CoCr2O4 spinel
functional: r2SCAN+U
computed minimum vertical gap between the valence and conduction bands: 2.67 eV
measured: band gap 2.5 eV (single crystal, 10 K, optical conductivity onset from reflectivity)

AsCl5 (Pmmn)
functional: r2SCAN
magnetization M: 0.00 Bohr magnetons per atom